Ag1 Cs1 S1 [#194] was studied in PBEsol, where its atomic volume equals 28.2 Å³ per atom.
Within HSE06, Cd4 Mg1 Te5 [#160] (under uniaxial strain of +2.25% in the [1-100] direction) is found to have an atomic volume of 35.3 Å³ per atom.
Within HSEsol, C2 Ge1 Si9 [#25] is found to have an atomic volume of 16.2 Å³ per atom.
Within PBEsol, Hg3PbSe4 [P-43m] is found to have an atomic volume of 31.3 Å³ per atom.
Within PBEsol, Ce2 N2 Se1 [#164] is found to have an atomic volume of 18.1 Å³ per atom.
Within r2SCAN, As1 Cu3 S4 [#215] (under uniaxial strain of +1% in the [110] direction) is found to have an atomic volume of 18.2 Å³ per atom. Experimentally, unstrained As1 Cu3 S4 (Pmn21) has a volume of 18.27 Å³/atom (diffraction).
Within r2SCAN, BaAs [P-62m] is found to have an atomic volume of 36.4 Å³ per atom.
Pb4 S4 Te1 Zn1 [#44] was studied in LDA, where its atomic volume equals 30.6 Å³ per atom.
Be1 S2 Zn1 [#115] was studied in PBEsol+D3(BJ), where its atomic volume equals 16.2 Å³ per atom.
Al2 Ba3 Mo1 O9 [#164] (at 4 GPa) was studied in PET-OMAD-S (machine-learned potential), where its atomic volume equals 11.9 Å³ per atom.
Hf2SnPtSe8 [P2/m] (-2.4% uniaxial strain along [100]) was studied in r2SCAN+D3(BJ), where its atomic volume equals 24.6 Å³ per atom.
Within PET-OMat-S (machine-learned potential), Ni5 V1 [#12] (under uniaxial strain of +1.5% in the [001] direction) is found to have an atomic volume of 11.1 Å³ per atom.
Within r2SCAN-L, Ag1 Pd1 Zn1 [#107] is found to have an atomic volume of 15.6 Å³ per atom.
Within r2SCAN+D4, Cd4 Mg1 Se5 [#160] is found to have an atomic volume of 28.0 Å³ per atom.
Ag1 Sb2 [#164] was studied in OFR2, where its atomic volume equals 24.8 Å³ per atom.
Within r2SCAN+D3(BJ), O2 Ti1 [#164] is found to have an atomic volume of 11.5 Å³ per atom. Experimentally, O2 Ti1 (P42/mnm) has a volume of 10.41 Å³/atom (diffraction).